DFT results

GGA-PBE gives alpha-SnO in P4/nmm a volume of 19.0 Å3/atom. Experimentally, it has a volume of 18.13 Å³/atom (296 K, diffraction).
GGA-PBE gives KFe2N2 in I4/mmm, no. 139 a volume of 13.1 Å3/atom.
r2SCAN+rVV10 gives NaAs in P2_12_12_1, no. 19 a volume of 23.6 Å3/atom.
r2SCAN+rVV10 predicts that NaAsTeO6 in P312, no. 149 has a volume of 12.1 Å3/atom.